Computed values

With r²SCAN, we obtain for Zr6N [P-31m] (uniaxial [11-20] strain of +0.5%) an electronic DOS in a window of about ±0.2 eV centered on the Fermi energy of 0.767 states/eV per atom, an E_strained − E_unstrained of 0.227 meV per atom and a σ (uniaxial, tension positive) of 0.766 GPa. Calculations on Ag7Pb3 [C2/m] (at 10 GPa) with r²SCAN yield a mean atomic volume of 18.7 A^3/atom. With AM05, we obtain for NaCl-type AmP an electronic DOS in a window of about ±0.2 eV centered on the Fermi energy of 1.562 states/eV per atom, a Fermi-surface average of v_F of 1.677 10⁵ m/s, a spin polarization near the Fermi level of 98.80 % and a highest spin moment of any atom of 5.728 μ_B. With OFR2, we obtain for 1T-VS2 an electronic DOS in a window of about ±0.2 eV centered on the Fermi energy of 0.750 states/eV per atom and a Fermi-surface average of v_F of 2.996 10⁵ m/s. With PBEsol, we obtain for SnSi3 [P-4m2] a formation energy of 0.11 eV per atom. With PBEsol, we obtain for CdHg4Se5 [I-4] (-1.5% (001) biaxial strain) an E_strained − E_unstrained of 1.631 meV per atom and a mean in-plane normal stress in the tension-positive convention of -0.599 GPa. Calculations on MnFeCo2Pd4 [Pmm2] with SevenNet-0 (machine-learned potential) yield a compression modulus of 118 GPa. With PET-OMAD-S (machine-learned potential), we obtain for MgHgCdTe3 [P3m1] an elastic constant C44 of 8.37 GPa, an isotropic Poisson ratio (VRH) of 0.376, a longitudinal sound speed in the polycrystalline material of 2.979 km s⁻¹, an aggregate shear-wave velocity V_S of 1.329 km s⁻¹ and a θ_D from elastic constants of 137.7 K. Calculations on In8P7Sb [P-4m2] (at the lattice parameters of In8As7Sb) with PET-OMAD-S (machine-learned potential) yield a Hill shear modulus of 28.13 GPa, a Hill Young's modulus E_H of 67.70 GPa, an elastic constant C11 of 80.48 GPa, an elastic constant C12 of 8.92 GPa, an elastic constant C13 of 24.70 GPa and an elastic constant C33 of 64.55 GPa. Calculations on VPdPt [Fddd] with r²SCAN yield a mean atomic volume of 14.2 A^3/atom. Calculations on Nb2V2PdIn [Cmm2] with r²SCAN yield a longest Pd–neighbour distance in the first coordination sphere of 3.368 Å. Calculations on hexagonal C40 TiSi2 (uniaxial [1-100] strain of +1%) with HSEsol yield a mean atomic volume of 13.7 A^3/atom. Experiment gives unstrained TiSi2 (Fddd) a volume of 14.14 Å³/atom (diffraction). Calculations on Rh2Ni3 [Immm] with PBEsol yield a lattice parameter a of 2.601 Å, a b lattice parameter of 3.510 Å, a lattice parameter c of 12.81 Å, a calculated density of 10.84 g cm⁻³ and an average nearest-neighbour interatomic distance of 2.519 Å. With CAM-B3LYP, we obtain for Na2ZnSiSe4 [I-4] (at 6 GPa) a calculated energy band gap of 5.92 eV. With PBEsol, we obtain for TiVCr2N4 [Pmm2] (at 4.5 GPa) (remark: doubtful: two programs disagree under PBEsol) a 589 nm reflectivity of 57.04 %, an extinction coefficient k at 589 nm of 3.362 and an extinction coefficient k at 193 nm of 1.961. Calculations on Hg4SnSe2Te3 [R3m] with LDA yield an electronic DOS in a window of about ±0.2 eV centered on the Fermi energy of 0.275 states/eV per atom.